Crystal & Space group & Case & Functional & Remark & Result & observed \\
\hline
lithium tantalate (LiTaO$_{3}$) & No. 167 & - & B3LYP & - & calculated least direct gap 5.11 eV; calculated band gap with spin-orbit coupling 4.97 eV; density 7.27 g/cm³; energy above competing phases 11 meV/atom & LiTaO3 (3m, R3c): density 7.45 g/cm³ (single crystal); LiTaO3 (R3c): smallest direct gap 4.9 eV (298 K), band gap 4.8 eV (powder, UV-vis diffuse reflectance) \\
As$_{2}$CaP & No. 2 & - & Boltzmann equation in r²SCAN+rVV10 & - & share of the lattice thermal conductivity that is tunnelling between modes at 300 K by the Boltzmann equation in r2SCAN 2.92 %; mean width of the phonons, as a share of their frequency, at 300 K by the Boltzmann equation in r2SCAN 1.68 % & - \\
ytterbium(II) bromide (YbBr$_{2}$) & No. 60 & - & r2SCAN & - & magnetic moment 0.00 μB/atom & - \\
double perovskite barium manganese tungstate & - & - & HSE06, on the structure from r²SCAN+U & - & electronic permittivity 4.37 & - \\
μ-Nb6Co7 & R-3m & - & r2SCAN & the magnetic order is undecided & largest atomic moment 1.90 μB; magnetisation 0.00 T; size of the spin polarisation at Fermi level 0.00 %; lead of parallel spins over the best other order -4 meV per magnetic atom & - \\
Sc$_{3}$Se$_{2}$Te$_{2}$ & No. 12 & - & Eliashberg theory (on r²SCAN's linear response, with PBEsol's spin-orbit correction) & - & Sommerfeld coefficient γ in r2SCAN, with any correction for spin-orbit coupling 9.47 mJ/(mol K²); superconducting temperature by anisotropic Eliashberg theory in r2SCAN, with any correction for spin-orbit coupling 0.0 K; electron-phonon coupling λ 0.30; superconducting temperature by isotropic Eliashberg theory 0.0 K; product of λ and the phonons' mean square energy in r2SCAN, with any correction for spin-orbit coupling 108 meV²; logarithmic mean energy of the phonons that couple in r2SCAN, with any correction for spin-orbit coupling 16.0 meV & - \\
LiNSn & No. 186 & - & HSE06+D3 & - & formation energy -0.28 eV/atom & - \\
NbW$_{3}$ (110) & No. 225 & - & r²SCAN+rVV10 & - & work function 4.80 eV & - \\
TbBi & Fm-3m & (100) surface & r²SCAN+rVV10 & - & surface energy 0.71 J/m2 & - \\
rhombohedral Fe1 Ho3 O6 & R-3, no. 148 & - & r2SCAN & 4f moments left out & largest atomic moment 3.99 μB; magnetisation 0.00 T; lead of parallel spins over the best other order -7 meV per magnetic atom & - \\
PZT 60/40 (Pb$_{5}$Zr$_{3}$Ti$_{2}$O$_{15}$) & No. 8 & - & r2SCAN & - & volume 13.8 Å³/atom & - \\
double perovskite HoNaCs₂Cl₆ & - & - & the Bethe-Salpeter equation (on r²SCAN's bands, from G0W0's gap) & 4f levels left out & calculated photon energy of the first bright exciton (counted from G0W0's gap) 7.26 eV & - \\
BaLu2O4 & Pnma & - & Boltzmann equation in r²SCAN & - & share of the lattice thermal conductivity that is tunnelling between modes at 300 K by the Boltzmann equation in r2SCAN 5.60 %; ratio of the best direction's lattice thermal conductivity to the worst's at 300 K by the Boltzmann equation in r2SCAN 2.33; lattice thermal conductivity in its worst direction at 300 K by the Boltzmann equation in r2SCAN 4.69 W/(m K); mean width of the phonons, as a share of their frequency, at 300 K by the Boltzmann equation in r2SCAN 2.10 %; mean lattice thermal conductivity in r2SCAN at 300 K 7 W/(m K) & - \\
CHf$_{4}$N (01$\bar{1}$4) & No. 164 & - & r2SCAN & - & work function 3.27 eV & - \\
AlCoFe$_{2}$ & No. 129 & double counting: fixed, bands: r2scan, kelvin: 600 & r²SCAN+DMFT at 600 K with a fixed double counting, paramagnetic, with an assumed rate for phonons & - & resistivity at 600 K by DMFT 187 μΩ cm; Seebeck coefficient at 600 K by DMFT -17.3 μV/K & - \\
As$_{4}$HgIn$_{4}$Se & No. 160 & - & r²SCAN+rVV10 & - & volume 28.3 Å³/atom & - \\
S$_{6}$Sc$_{5}$ & No. 12 & - & anisotropic Eliashberg theory in r²SCAN & - & superconducting temperature by anisotropic Eliashberg theory in r2SCAN, with any correction for spin-orbit coupling 0.3 K & - \\
monoclinic gadolinium molybdate & - & - & r²SCAN+U+rVV10 & - & formation energy -2.59 eV/atom & - \\
MgMoN$_{2}$ & No. 194 & - & r2SCAN & - & lattice thermal conductivity along a at 300 K by the Boltzmann equation in r2SCAN 67.24 W/(m K); lattice thermal conductivity along b at 300 K by the Boltzmann equation in r2SCAN 67.24 W/(m K); lattice thermal conductivity along c at 300 K by the Boltzmann equation in r2SCAN 30.48 W/(m K); free path beyond which half of the heat is carried at 300 K by the Boltzmann equation in r2SCAN 84.3 nm; mean lattice thermal conductivity with one isotope of each element at 300 K by the Boltzmann equation in r2SCAN 67.13 W/(m K); share of the heat-carrying phonons' scattering that is by four-phonon collisions at 300 K by the Boltzmann equation in r2SCAN 1.7 % & - \\
CaTe$_{5}$Zn$_{4}$ (116) & No. 119 & - & r²SCAN+rVV10 & - & surface energy 0.46 J/m2 & - \\
Ag$_{2}$NbPd$_{5}$ & No. 139 & - & r²SCAN, intrinsic part, bands filled at 300 K & - & spin Hall conductivity in r2SCAN 275 ħ/e S/cm & - \\
Mg8V5O16 & P1 & - & r²SCAN+U & - & volume 10.1 Å³/atom & - \\
As$_{3}$KSi$_{3}$ & No. 55 & - & r2SCAN & - & electronic permittivity by r2SCAN 7.54 & - \\
Cu$_{2}$LaScSi$_{2}$ & No. 164 & - & r2SCAN & - & formation energy -0.69 eV/atom & - \\
Ga$_{4}$Ni$_{3}$Rh (10$\bar{1}$1) & No. 146 & NSP calculation & PBEsol & - & surface energy 1.54 J/m2 & - \\
CdMgP$_{4}$Sn$_{2}$ & No. 82 & - & full matrix elements in PBEsol, on HSE06's bands & - & hole mobility from full matrix elements 160 cm²/(V s) & - \\
LiMg3Ga3 & Cmcm & (001) surface & r2SCAN & - & surface energy 0.64 J/m2 & - \\
Hf$_{2}$RhTa$_{2}$ (105) & No. 139 & - & r2SCAN & - & surface energy 2.19 J/m2 & - \\
GaNdSb$_{2}$ & No. 122 & - & r2SCAN & 4f moments left out & magnetic moment 0.00 μB/atom & - \\
Ca$_{2}$Pd$_{3}$ & No. 71 & - & r²SCAN+rVV10 & - & shear modulus 29 GPa; Young's modulus 78 GPa & - \\
ZrSi2-type Ge$_{2}$Lu & - & - & r2SCAN & - & phonon-limited resistivity at 300 K along the best direction in r2SCAN 16.56 μΩ cm; ratio of the highest to the lowest resistivity by direction in r2SCAN 2.81; phonon-limited resistivity at 77 K by Ziman's formula in r2SCAN 4.29 μΩ cm; rise of the phonon-limited resistivity with temperature at 300 K in r2SCAN 0.351 % per K; Drude lifetime of the electrons at 300 K in r2SCAN 6.2 fs; plasma energy in r2SCAN 5.77 eV & - \\
As$_{4}$Sc$_{5}$Te & No. 194 & - & PBEsol & - & shear modulus 55 GPa; Young's modulus 136 GPa & - \\